Simulation summary

PBE predicts that zinc metagermanate [Ibam] (in the ZnSiO3 lattice) has a theoretical Eg^dir of 2.398 eV.
r2SCAN predicts that argutite (germanium dioxide) (+1.6% (001) biaxial strain) has a theoretical Eg^dir of 2.364 eV. In the lab, unstrained GeO2 (rutile, P42/mnm) shows a band gap of 4.68 eV (10 K, optical absorption).